Crystal & Symmetry & Method & Result & expt. \\
\hline
α-cesium perrhenate & I4$_1$/amd & HSE06 & calculated least direct gap 5.89 eV & - \\
trigonal K$_3$As$_7$ (potassium arsenide) & P$\bar{3}$ & HSE06 & calculated least direct gap 2.38 eV & - \\
CoMnFe4O8 & F-43m & r2SCAN+U & calculated least direct gap 1.26 eV & - \\
Li4ScMgBi3 & R3m & HSE06 & calculated least direct gap 0.86 eV & - \\
tetragonal lithium cobalt phosphate & I$\bar{4}$2d & r2SCAN+U & calculated least direct gap 2.93 eV & LiCoPO4 (Pnma): optical gap = 4.6 eV (powder, main absorption edge in diffuse reflectance) \\
orthorhombic lead bromide iodide & Pnma & HSE06 & calculated least direct gap 3.54 eV & - \\
CsHg4BrCl4 & C2/m & HSE06 & calculated least direct gap 3.46 eV & - \\
rhombohedral Ac$_2$GeI$_2$ & R$\bar{3}$m & HSE06 & calculated least direct gap 0.87 eV & - \\
triclinic Ra$_2$BaUO$_6$ (radium barium uranium oxide) & P1 & HSE06 & calculated least direct gap 4.17 eV & - \\
tetragonal Zr$_3$O$_4$TeS & P4mm & HSE06 & calculated least direct gap 1.03 eV & - \\
LiNiVF7 & C2 & r2SCAN+U & calculated least direct gap 1.21 eV & - \\
hexagonal NaCuS (sodium copper sulfide) & P6$_3$/mmc & HSE06 & calculated least direct gap 1.51 eV & - \\
tetragonal BeAuF$_4$ (beryllium gold fluoride) & I4/mcm & r2SCAN+rVV10 & calculated least direct gap 1.43 eV & - \\
Lu3O4Cl & R-3m & HSE06 & calculated least direct gap 5.76 eV & - \\
orthorhombic CuMg$_2$AlSe$_4$ (copper magnesium aluminum selenide) & Pmn2$_1$ & HSE06 & calculated least direct gap 2.79 eV & - \\
monoclinic HfNF & P2$_1$/c & r2SCANh & calculated least direct gap 4.09 eV; density 9.49 g/cm³; energy above competing phases -56 meV/atom & - \\
cubic KBaWMoO$_6$ & F$\bar{4}$3m & r2SCAN+U & calculated least direct gap 1.75 eV & - \\
hexagonal RbSc$_3$O$_5$ (rubidium scandium oxide) & P$\bar{6}$m2 & HSE06 & calculated least direct gap 5.11 eV; density 4.12 g/cm³ & - \\
orthorhombic Zr$_3$N$_3$TeF & Cmcm & r2SCAN+rVV10 & calculated least direct gap 1.36 eV & - \\
monoclinic RuPSe & P2$_1$/c & HSE06 & calculated least direct gap 1.50 eV & - \\
tetragonal Cu$_2$HgSiS$_4$ & I$\bar{4}$2m & HSEsol & calculated least direct gap 1.69 eV; density 5.33 g/cm³; energy above competing phases -30 meV/atom & Cu2HgSiS4 (wurtz-stannite, Pmn21): density = 5.218 g/cm³ (300 K, X-ray) \\
KMgAs & P4/nmm & HSE06 & calculated least direct gap 1.98 eV & - \\
orthorhombic K$_2$HgCdP$_2$ (potassium mercury cadmium phosphide) & Ibam & HSE06 & calculated least direct gap 0.81 eV & - \\
triclinic LiAgB$_2$O$_4$ & P$\bar{1}$ & r2SCAN+rVV10 & calculated least direct gap 2.74 eV & - \\